DFT results

HfZrMoO6 in P1 by revM11 → maximum local spin moment 1.757 Bohr magnetons
Al4CO4 in Cmc2_1, Nb_Al defect (site 3 of 3), x_Nb = 4.17% by PBEsol (remark: doubtful: differences from other cells or methods may come from unequal k-meshes, smearings or other settings) → maximum local spin moment 0.800 Bohr magnetons
KNaLaTaO5 in P4/nmm, Mo_Ta defect, site fraction 1/4 by PBEsol (remark: doubtful: two programs disagree under PBEsol) → maximum local spin moment 0.478 Bohr magnetons
theta-Al2O3, Nb_Al defect (6-fold site), site fraction 1/12 by r²SCAN (remark: doubtful: differences from other cells or methods may come from unequal k-meshes, smearings or other settings) → maximum local spin moment 1.114 Bohr magnetons
Ba2MnB2O6(0 1 0) surface in C2/m, 8.0-Å-thick slab by r²SCAN+rVV10 (remark: not the ground state) → maximum local spin moment 4.357 Bohr magnetons
Na3Sr3La3OF17 in P1 by vdW-DF-cx → maximum local spin moment 0.857 Bohr magnetons
DyVO4(0 0 1) surface in I4_1/a, 5.6-Å-thick slab by PBEsol → maximum local spin moment 4.808 Bohr magnetons
CaLa2O4 in Fd-3m, N_O defect, site fraction 1/32 by r²SCAN (remark: doubtful) → maximum local spin moment 0.791 Bohr magnetons
NaMoF6(0 0 1) surface in Fm-3m, 12.5-Å-thick slab by HSE06 → maximum local spin moment 0.856 Bohr magnetons
BaNi4O8 in R-3m, Sn substituting for Ni (site 1 of 2), 1 in 8 by HSE06 (remark: doubtful: the cells may be in different spin or electronic states, so their differences needn't come from the stated change) → maximum local spin moment 0.894 Bohr magnetons
TiCu2F8 in P-3m1 by HSE06 → maximum local spin moment 0.875 Bohr magnetons
CoC6N6H8O2 in C2/m by r²SCAN → maximum local spin moment 2.662 Bohr magnetons
La2CoCuO6 in R-3 by r²SCAN+rVV10 (remark: doubtful) → maximum local spin moment 2.659 Bohr magnetons
InMnVF6(11-20) surface in P312, 11.0-Å-thick slab by HISS → maximum local spin moment 4.463 Bohr magnetons
KMnF3 in Pnma by PBEsol+U (remark: not the ground state) → maximum local spin moment 4.672 Bohr magnetons [expt.: ordered moment 4.8 μB (for Mn, give or take 0.2, at 10 K, by neutron diffraction, on a powder)]
LiCrGe2O6 in C2/c, (001) surface, 5.1 Å film by LDA+U → maximum local spin moment 2.855 Bohr magnetons
Fr2PdH6 in Fm-3m, neutral Vac_H defect, supercell of 36 atoms by HISS (remark: doubtful: differences from other cells or methods may come from unequal k-meshes, smearings or other settings) → maximum local spin moment 0.224 Bohr magnetons
BaCu3O4 in Cmmm by r²SCAN → maximum local spin moment 0.567 Bohr magnetons
double perovskite In2MnNiO6(0 1 0) surface, 5.3-Å-thick slab by vdW-DF2 → maximum local spin moment 2.624 Bohr magnetons
Hf2TiVO8 in Pmmm by r²SCAN+D3(BJ)-ATM → maximum local spin moment 0.893 Bohr magnetons
Ba2NiF6 in P-3m1 by SCAN+rVV10 → maximum local spin moment 1.748 Bohr magnetons [expt.: Ba2NiF6 (tetragonal, I4/mmm): ordered moment 1.9 μB (for Ni, 4.2 K)]
thortveitite-type Sc2Ge2O7, Re_Ge defect, site fraction 1/6 by r²SCAN (remark: doubtful: two programs disagree under PBEsol) → maximum local spin moment 0.520 Bohr magnetons
AgCu2BiF8 in I-4 by PBEsol → maximum local spin moment 0.662 Bohr magnetons
monoclinic InVO4 in C2/m, Ir_V defect (site 1 of 2), site fraction 1/4 by r²SCAN (remark: doubtful: the result may have an error that comes from the set-up or the analysis) → maximum local spin moment 0.803 Bohr magnetons
CrPt6Ni in P4/mmm, neutral Vac_Pt defect (next to 4 Ni and 8 Pt), supercell of 32 atoms by r²SCAN → maximum local spin moment 3.172 Bohr magnetons
K2TiFeO6 in P4mm, Nb substituting for Ti, 1 in 4 by r²SCAN → maximum local spin moment 2.127 Bohr magnetons
Co2Ge3O8 in C2/m by HSE06 → maximum local spin moment 2.659 Bohr magnetons
Gd2Ti2O7 in Fd-3m by r²SCAN → maximum local spin moment 6.744 Bohr magnetons [expt.: ordered moment 1.9 μB (pyrochlore, for Gd, 0.25 K, less ordered Gd sublattice (1/4 of sites), 4-k model, neutron diffraction)]
Cs2US4 in I4/mmm, Ta_U defect, site fraction 1/5 by HSE06 → maximum local spin moment 0.114 Bohr magnetons
Mn2CoAl in F-43m by MS0 (remark: doubtful: the run may have ended in a false, metastable or unconverged electronic or spin state) → maximum local spin moment 3.554 Bohr magnetons
LaNiO3(0 1 0) surface in C2/c, 8.2-Å-thick slab by HSE06 → maximum local spin moment 1.094 Bohr magnetons
YZrCo2(1 1 0) surface in P4/mmm, 6.8-Å-thick slab by LDA (remark: doubtful) → maximum local spin moment 0.000 Bohr magnetons